Computed values

With r2SCAN meta-GGA, we obtain for SrV2O5 (space group Pmmn) a heat of formation of -2.9 eV per atom.
With r²SCAN0, we obtain for CuRhTe4 (space group P2_1/c) a heat of formation of -0.4 eV per atom.
Calculations on CaGeO3 wollastonite with r2SCAN meta-GGA yield a heat of formation of -2.5 eV per atom. As measured, it has a formation enthalpy of -2.6642 eV/atom (triclinic, 298 K).
Calculations on KCdGeAs2 (space group P-1) with r²SCAN+rVV10 yield a heat of formation of -0.4 eV per atom.
With r2SCAN meta-GGA, we obtain for Ruddlesden-Popper Ba2ZrO4 (space group I4/mmm) a heat of formation of -3.4 eV per atom.
Calculations on Mn2SbO2(AsO4) (space group Pnma) with HSE06 hybrid DFT yield a heat of formation of -1.6 eV per atom.
Calculations on hexagonal Co2Ge (space group P6_3/mmc) with r2SCAN meta-GGA yield a heat of formation of 0.1 eV per atom.
Calculations on Ca2ZrTiGe2O10 (space group P-1) with r2SCAN meta-GGA yield a heat of formation of -2.9 eV per atom.
With r2SCAN meta-GGA, we obtain for B2 RuAl (space group Pm-3m) a heat of formation of -0.7 eV per atom. When RuAl (Pm-3m) is measured, the formation enthalpy is -124 kJ/mol (give or take 0.017, by direct synthesis calorimetry).
Calculations on CuSbS (space group Pnma) with r²SCAN+rVV10 yield a heat of formation of -0.2 eV per atom.
With r²SCAN+rVV10, we obtain for BaSe2S (space group P-42_1m) a heat of formation of -1.2 eV per atom.
With r²SCAN+U, we obtain for MgV2O2F6 (space group P1) a heat of formation of -3.1 eV per atom.
Calculations on spinel CoCr2O4 (space group Fd-3m) with r2SCAN meta-GGA yield a heat of formation of -2.1 eV per atom. Experimentally, it has a formation enthalpy of -1430 kJ/mol, or -2.12 eV/atom (298 K, thermochemical tables).
With GGA-PBEsol, we obtain for Fe4Ni (space group C2/m) a heat of formation of 0.1 eV per atom.
Calculations on Sb8Te3 (space group R-3m) with r²SCAN+D4 yield a heat of formation of -0.1 eV per atom.
With r2SCAN meta-GGA, we obtain for ScSe5 (space group Cmcm) a heat of formation of -0.7 eV per atom.
Calculations on SrCaO2 (space group P4/mmm) with r2SCAN meta-GGA yield a heat of formation of -3.1 eV per atom.
Calculations on Y3Ir (space group Pnma) with r2SCAN meta-GGA yield a heat of formation of -0.6 eV per atom.
With r²SCAN+rVV10, we obtain for Hg2Cd2TeSe3 (space group C2) a heat of formation of -0.4 eV per atom.
Calculations on CoPS (space group Pbca) with r2SCAN meta-GGA yield a heat of formation of -0.6 eV per atom.
With r2SCAN meta-GGA, we obtain for Ca2SeBr2 (space group P-3m1) a heat of formation of -2.3 eV per atom.
With r2SCAN meta-GGA, we obtain for Hf8C3N4 (space group C2/m) a heat of formation of -1.5 eV per atom.
Calculations on V5S8 (space group C2/m) with r2SCAN meta-GGA yield a heat of formation of -1.2 eV per atom.
With r2SCAN meta-GGA, we obtain for Zr2Ir3Si5 (space group Ibam) a heat of formation of -0.9 eV per atom.
With r2SCAN meta-GGA, we obtain for ScCo2B2 (space group I4/mmm) a heat of formation of -0.6 eV per atom.
Calculations on TeSe2 (space group C2) with r²SCAN+rVV10 yield a heat of formation of 0.0 eV per atom.
With r²SCAN+rVV10, we obtain for NaBiSe2 (space group R-3m) a heat of formation of -0.9 eV per atom.
Calculations on Y3SiS2 (space group Immm) with r2SCAN meta-GGA yield a heat of formation of -1.9 eV per atom.
With r2SCAN meta-GGA, we obtain for ScHf4NbSi4 (space group Pm) a heat of formation of -0.8 eV per atom.
With r2SCAN meta-GGA, we obtain for CaCo2Si2 (space group I4/mmm) a heat of formation of -0.5 eV per atom.
Calculations on La2Te2S (space group Pnma) with HSE06 hybrid DFT yield a heat of formation of -2.1 eV per atom.
With r2SCAN meta-GGA, we obtain for Sr4Zn3GaH4 (space group Pmm2) a heat of formation of -0.4 eV per atom.